{"formula": "B4NP2As", "sg": "P3m1", "xc": "HSE06", "theoretical bandgap [eV]": 0.93}
{"formula": "HgZn6S7", "sg": "R3m", "xc": "r2SCAN", "theoretical bandgap [eV]": 1.38}
{"formula": "CoGeF4", "sg": "C2/c", "case": "under 3 GPa", "xc": "HISS", "theoretical bandgap [eV]": 5.50}
{"formula": "CsLiZrF6", "sg": "P312", "case": "+3% biaxial strain in the (0001) plane, other dimensions held", "xc": "PBEsol", "theoretical bandgap [eV]": 6.99}
{"formula": "SnSi8C", "sg": "R3m", "case": "-0.8% uniaxial strain along [11-20]", "xc": "HSE06", "theoretical bandgap [eV]": 0.00}
{"formula": "Sr2PtNiO6", "sg": "R-3", "xc": "r2SCAN", "remark": "doubtful: the gap is so narrow that the bands may be crossed or inverted", "theoretical bandgap [eV]": 0.10}
{"formula": "Ba2TlNbO6", "sg": "R-3", "xc": "mTASK", "theoretical bandgap [eV]": 2.89}
{"formula": "CdSiO3 (cadmium metasilicate)", "sg": "Pmma", "xc": "HSE06", "theoretical bandgap [eV]": 3.73, "measured": "CdSiO3 (P21/c): band gap = 5.1 eV (powder, 10 K, synchrotron UV-VUV luminescence excitation edge)"}
{"formula": "AgBi2S3F", "sg": "P21/m", "xc": "HSE06", "theoretical bandgap [eV]": 1.25}
{"formula": "TaCo4Au", "sg": "F-43m", "xc": "HSE06", "theoretical bandgap [eV]": 0.00}
{"formula": "La9Fe2Sn3", "sg": "P-3m1", "xc": "BLYP", "theoretical bandgap [eV]": 0.00}
{"formula": "Pb2MgSeTe2", "sg": "I4/mmm", "xc": "PBEsol", "theoretical bandgap [eV]": 0.48}
{"formula": "SnPbHg6Se6Te2", "sg": "Pm", "xc": "r2SCAN", "theoretical bandgap [eV]": 0.00}
{"formula": "Zr2Ti2CrN5", "sg": "Cm", "case": "spins parallel", "xc": "LDA", "theoretical bandgap [eV]": 0.00}
{"formula": "LiY2Cu2", "sg": "P4/mbm", "xc": "HSE06", "theoretical bandgap [eV]": 0.00}
{"formula": "Ni3AgSb2Bi", "sg": "Cm", "xc": "WC", "theoretical bandgap [eV]": 0.00}
{"formula": "TaIrCo4", "sg": "F-43m", "case": "+0.75% equibiaxial strain in (001)", "xc": "HISS", "theoretical bandgap [eV]": 0.00}
{"formula": "MnAl (manganese aluminum)", "sg": "Pm-3m", "case": "-0.5% equibiaxial strain in (110)", "xc": "r2SCAN", "theoretical bandgap [eV]": 0.00}
{"formula": "Fe7Pd9", "sg": "I4/mmm", "case": "-0.5% equibiaxial strain in (110)", "xc": "HSE06", "remark": "not the ground state", "theoretical bandgap [eV]": 0.00}
{"formula": "PtPd7", "sg": "Cmmm", "xc": "LDA", "theoretical bandgap [eV]": 0.00}
{"formula": "C10H4As2S2", "sg": "P21/c", "xc": "PBEsol+D3", "theoretical bandgap [eV]": 1.42}
{"formula": "NaLiCoS2", "sg": "Cm", "xc": "PBEsol", "theoretical bandgap [eV]": 0.00}
{"formula": "SrBa4Se4S", "sg": "Immm", "xc": "PBEsol", "theoretical bandgap [eV]": 1.85}
{"formula": "fcc Ar", "sg": "Fm-3m", "xc": "DD-r2SCANH", "theoretical bandgap [eV]": 14.45, "measured": "band gap = 14.2 eV (exciton series limit in absorption and reflection)"}